LiLu2NbO6 in P21/c, +1.6% biaxial strain in the (010) plane by DFT-r2SCAN → ΔE vs. the undeformed cell 3.050 meV/atom, mean in-plane stress (negative in compression) 2.598 GPa
FeCoC in P2/m, 90° spiral spin structure by DFT-PBEsol → total magnetic moment per atom 0.00 μB/atom
layered hexagonal MgMoN2 by DFT-PBEsol → V/N 9.6 Å³/atom [experiment: volume 9.68 Å³/atom (298 K, diffraction)]
Hf2ZrO in Cc, +0.5% equibiaxial strain in (001) by DFT-PBEsol → D(E) averaged from about 0.2 eV below to about 0.2 eV above E_F 0.355 states/eV per atom, ΔE vs. the undeformed cell 0.736 meV/atom, mean in-plane stress (negative in compression) 1.380 GPa
CdSc2SnO6 in R3, uniaxial strain ∥ [0001]: -0.5% by DFT-PBEsol → absorption edge at α = 10 μm⁻¹ 3.857 eV, reflectance at 589 nm 15.58 %, 589 nm refractive index 2.304, optical extinction coefficient at a wavelength of 589 nm 0.000, 193 nm refractive index 2.013, optical extinction coefficient at a wavelength of 193 nm 1.388
La6O6SeS2 in P-31m by LAK (remark: doubtful: it includes the strain energy of another functional's geometry) → enthalpy of formation -3.53 eV per atom
CBr3F in Pnma by HSE06+D3(BJ) → calculated band gap E_g 4.67 eV
Zr2MoGe2Si4 in C222 by DFT-r2SCAN → volumetric mass density 6.208 g cm⁻³, ⟨d_NN⟩ 2.644 Å, unit-cell parameter a 4.895 Å, b-axis length 8.682 Å, lattice parameter c 6.747 Å, average Zr-site bond length (10 nearest neighbors) 2.803 Å
H4CuO2Cl2 in Pmna, at 2.5 GPa by r2SCAN+D3(BJ) (remark: doubtful) → orientationally averaged effective hole mass (harmonic average) 3.472 m0
Rb4WO5 in I4 by DD-PBE0 → calculated lowest direct band-gap energy E_dir 5.958 eV
Mg7Sn in Fm-3m, +3% equibiaxial strain in (001) by DFT-r2SCAN → volumetric mass density 2.614 g cm⁻³, ⟨d_NN⟩ 3.157 Å, minimum first-shell distance around Mg 3.157 Å, d_max from Mg to its first coordination shell 3.262 Å, strain along the (001) plane normal -3.743 %
PbZn7O8 in P3m1, +3% equibiaxial strain in (0001) by DFT-r2SCAN → unit-cell parameter a 6.818 Å, lattice parameter c 5.234 Å, volumetric mass density 6.249 g cm⁻³, ⟨d_NN⟩ 2.012 Å, minimum first-shell distance around O 1.972 Å, d_max from O to its first coordination shell 2.046 Å
Cs2UO4 in I4/mmm, +2.25% (001) biaxial strain, out-of-plane dimension fixed by DFT-HSE06 → calculated lowest direct band-gap energy E_dir 3.779 eV
Cr2S3Se in P3m1, +1% biaxial strain in the (0001) plane by HSE06+D3(BJ) → calculated band gap E_g 0.48 eV
CrHfF6 in I4/mmm, ferromagnetic (110) planes stacked antiferromagnetically by DFT-r2SCAN → maximum spin magnetic moment on a single atom 3.760 Bohr magnetons, energy relative to the FM-initialized state -1.45 meV per Cr atom
Ce2GeCl2 in P-3m1, at 2 GPa by HSE06+D3(BJ) → total magnetic moment per atom 0.40 μB/atom
Nd2MnO4 in I4/mmm, on the lattice of Nd2CuO4 by DFT-PBEsol → ⟨d_NN⟩ 2.131 Å, average Mn-site bond length (4 nearest neighbors) 1.946 Å
Mg3AuIn2 in P4/mmm by MACE-MPA-0 (machine-learned potential) → enthalpy of formation -0.27 eV per atom
Sr5Pd in P4/mmm by DFT-PBEsol (remark: without LO-TO splitting) → maximum zone-center phonon frequency (no LO-TO splitting) 135 cm^-1
GaAl5As4Sb2 in P3m1, shear strain of +1.8% between the [0001] and [1-100] directions by DFT-PBEsol → calculated band gap E_g 0.00 eV
Nb2Pt in I4/mcm by SevenNet-l3i5 (machine-learned potential) → V/N 18.1 Å³/atom
2H-YCuO2 in P63/mmc, -4.5% biaxial strain in the (0001) plane by MN15-L (remark: doubtful) → orientationally averaged effective hole mass (harmonic average) 4.802 m0
SrCuTiH6 in F-43m by PET-OMat-S (machine-learned potential) → min. optical phonon freq. at Γ (imag. as negative) 134.1 cm^-1
CdZr3O in Cmcm by DFT-HSE06 → D(E) averaged from about 0.2 eV below to about 0.2 eV above E_F 0.419 states/eV per atom
VNiSi3 in P2/m by DFT-HSE06 (remark: doubtful: the cell isn't fully relaxed) → total magnetic moment per atom 0.42 μB/atom
FePdSb in P4/nmm by PET-OMat-S (machine-learned potential) → stiffness matrix element C44 12.20 GPa, isotropic Poisson ratio (VRH) 0.397, longitudinal sound velocity v_l (polycrystalline) 3.872 km s⁻¹, S-wave velocity of the polycrystalline material 1.603 km s⁻¹, elastic Debye temperature θ_D 209.2 K
La4TiAsTe2 in P2/m by DFT-r2SCAN → volumetric mass density 5.841 g cm⁻³, ⟨d_NN⟩ 3.095 Å, unit-cell parameter a 7.930 Å, b-axis length 4.346 Å, lattice parameter c 8.004 Å, β (conventional cell) 105.8 deg
Ga6PAs5 in C2, ε = +3% along [100], all other strain components zero by DFT (LDA) (remark: doubtful: the gap is so narrow that the bands may be crossed or inverted) → calculated band gap E_g 0.11 eV
PtCu in Cmmm by PET-OMat-S (machine-learned potential) → enthalpy of formation -0.12 eV per atom
BeCu2SiSe4 in Amm2 by SevenNet-0 (machine-learned potential) → V/N 20.1 Å³/atom
CuSnPAs in I2_12_12_1 by DFT-HSE06 (remark: doubtful: it includes the strain energy of another functional's geometry) → enthalpy of formation 0.01 eV per atom
GeS2-II by DFT-HSE06 → V/N 24.6 Å³/atom [experiment: volume 22.88 Å³/atom (diffraction)]